First-principles data

- Li2TiO3 [C2/c]: HSE06, of the electrons alone, at long wavelengths optical birefringence 0.224, real part of the refractive index 2.097
- Y2WO6 [P2/c]: r2SCAN, at 300 K with vibrations phonon-corrected volume V at 300 K from the r2SCAN meta-GGA 12.56 Å^3/atom; vs experiment: Y2WO6 (P212121): volume 13.01 Å³/atom (diffraction)